Calculated properties

Calculations on NaAlGe (sodium aluminum germanide) in P4/nmm with revPBE+D3(BJ) (remark: doubtful: it includes the strain energy of another functional's geometry) yield an energy of formation of -0.17 eV per atom.
With PBEsol, we obtain for MgZn2Se3 in I-4m2 an energy of formation of -0.84 eV per atom.
With PBEsol, we obtain for BeZnS₂ (beryllium zinc sulfide) in P-4m2 an energy of formation of -0.93 eV per atom.
Calculations on pyrite-type RuS2 in Pa-3 with revTPSS (remark: doubtful: it includes the strain energy of another functional's geometry) yield an energy of formation of -0.53 eV per atom. As measured, it has a formation enthalpy of -48.1 kcal/mol (298 K).
With LDA, we obtain for KNbO2 in P63/mmc an energy of formation of -2.53 eV per atom.
With PBEsol, we obtain for LaScInN₃ (lanthanum scandium indium nitride) in I4mm an energy of formation of -1.02 eV per atom.
With PET-OMat-S (machine-learned potential), we obtain for ZrSiC2 in R3m an energy of formation of 0.03 eV per atom.
With LDA, we obtain for Heusler HfNi₂Al in Fm-3m an energy of formation of -0.67 eV per atom. Experimentally, HfNi2Al (Fm-3m) has a formation enthalpy of -232.8 kJ/mol (high-temperature direct synthesis calorimetry).
With PBEsol, we obtain for VNbCN in Pmm2 an energy of formation of -0.73 eV per atom.
Calculations on the Al-Cu compound AlCu₃ in P-6m2 with PBEsol yield an energy of formation of -0.05 eV per atom. In the lab, AlCu3 (phase not stated) shows a formation enthalpy of -16.8 kcal/mol (298 K).
With PBE, we obtain for WNb₂CN₂ in P-6m2 an energy of formation of -0.63 eV per atom.
With WC, we obtain for NaLi₅S₃ (sodium lithium sulfide) in Imm2 (remark: doubtful: it includes the strain energy of another functional's geometry) an energy of formation of -1.29 eV per atom.
Calculations on the Ta-Ru-Ti compound Ta₃Ru₂Ti in P4/mmm with r2SCAN yield an energy of formation of -0.32 eV per atom.
With r2SCAN, we obtain for ZrPt₂Si₂ (zirconium platinum silicide) in I4/mmm (remark: doubtful: it includes the strain energy of another functional's geometry) an energy of formation of -0.88 eV per atom.
With r2SCAN, we obtain for Hf₂CN in R3m an energy of formation of -1.14 eV per atom.
With PBE, we obtain for TiMoN (titanium molybdenum nitride) in P3m1 (remark: doubtful: it includes the strain energy of another functional's geometry) an energy of formation of -0.82 eV per atom.